Calculations on CdZn3S2Se2 [Amm2] with DFT-PBEsol (remark: doubtful) yield a static dielectric constant of 10.1.

With DFT-PBEsol, we obtain for HgMg3Te3Se [Pm] a theoretical band gap E_g of 0.76 eV.

Calculations on Na2AuH5 [I4mm] with PET-OMat-S (machine-learned potential) yield a single-crystal elastic constant C44 of 11.58 GPa, a Poisson's ratio ν_H in the Hill approximation of 0.233, a polycrystalline longitudinal elastic wave velocity v_l of 2.917 km/s, an aggregate shear-wave velocity V_S of 1.721 km/s and a Debye characteristic temperature from elastic data of 243.3 K.

With r2SCAN+D4+SOC, we obtain for Cs3RbAu2P2 [Pm] an effective mass of electrons of 0.41 mₑ.

With LDA+U, we obtain for Cu3VSe3Te [R3m] (remark: doubtful) a mean electronic dielectric constant ε_∞ of 8.528 and a direction-averaged n(0) of 2.920.

With DFT-PBEsol, we obtain for ZrZn2Ga [P4/mmm] a ΔE_f of -0.46 eV/atom.

Calculations on ε-Ti2N with DFT (r2SCAN) yield an atomic volume of 12.3 Å³/atom. When it is measured, the volume is 12.37 Å³/atom (diffraction).

Calculations on h-MgO [P63/mmc] with DFT (r2SCAN) yield an atomic volume of 10.9 Å³/atom. As measured, MgO (Fm-3m) has a volume of 9.34 Å³/atom (diffraction).